Fe2AlSn in P4/nmm / r²SCAN / atomic volume: 16 Å3/atom
BaV3NS4 in C2/m / r²SCAN / atomic volume: 19 Å3/atom
TcTe2O6 in P-42_1m / r²SCAN / atomic volume: 15 Å3/atom
NaZnAl2N3 in Pmn2_1 / r²SCAN / atomic volume: 12 Å3/atom
CaAg2VO4 in P4_2/mcm / r2SCAN+U / atomic volume: 16 Å3/atom
Ga2TeSe2 in Cc / r2SCAN+rVV10 / atomic volume: 26 Å3/atom [experiment: Ga2TeSe2 (I41md): volume = 28.26 Å³/atom (diffraction)]
Ni5O8 in R-3m / r2SCAN+U / atomic volume: 10 Å3/atom
Mn4As2HBr in P-4m2 / r²SCAN / atomic volume: 20 Å3/atom